| Formula | Space group | Case | Method | Remark | Result | measured |
|---|---|---|---|---|---|---|
| TaTe4 | P4/mcc | - | PBEsol | - | formation energy -0.27 eV per atom | - |
| CdCuAl4O8 | F-43m | - | LDA | doubtful: it includes the strain energy of another functional's geometry | formation energy -2.62 eV per atom | - |
| ordered Hf0.5Zr0.5Se2 | C2/m | - | PBE+D3(BJ) | - | volume 24.2 Å³ per atom | - |
| ordered Cd0.5Zn0.5O | P3m1 | - | r2SCAN | - | computed smallest direct gap 0.429 eV | - |
| (100)-oriented ordered RuGe0.5Si0.5 surface | P21 | 9.6 Å film | MACE-MPA-0 (machine-learned potential) | - | surface energy 1.75 J/m² | - |
| NbWMoSi6 | I4mm | neutral Nb vacancy defect, 36-atom cell | PBE | - | mean outward shift of the defect site's first shell of neighbours -0.047 Å; largest shift of a host atom 0.077 Å | - |
| (0001)-oriented hexagonal close-packed Rh surface | - | 17.5 Å film | PET-OMat-S (machine-learned potential) | - | surface energy 2.03 J/m² | - |
| 3C-Ag | - | - | WC | - | mean Fermi velocity 14.13 10⁵ m/s | - |
| PbCdSeTe | R3m | neutral antisite Se on the Te sublattice, under +3% of biaxial strain in the (0001) plane (on the ordered crystal's own axes), 28-atom cell | PBEsol | - | mean outward shift of the defect site's first shell of neighbours -0.130 Å; largest shift of a host atom 0.188 Å | - |
| (11-20)-oriented ordered HgS0.6Te0.4 surface | R3m | 8.8 Å film | PBE | - | surface energy 0.04 J/m² | - |
| ordered Sb2S1.5Se1.5 | Pm | 2D slab, 2 layers | PBE+D3(BJ) | - | mean distance to the nearest neighbour 2.590 Å; height between the outermost atoms 10.95 Å; mean spacing of the layers 5.787 Å | - |
| WSSe | P-3m1 | sheet, 2 layers | HSE06 | - | computed band gap 1.91 eV | WSSe (P3m1): optical gap 1.84 eV (film, 1 layer, photoluminescence band centre) |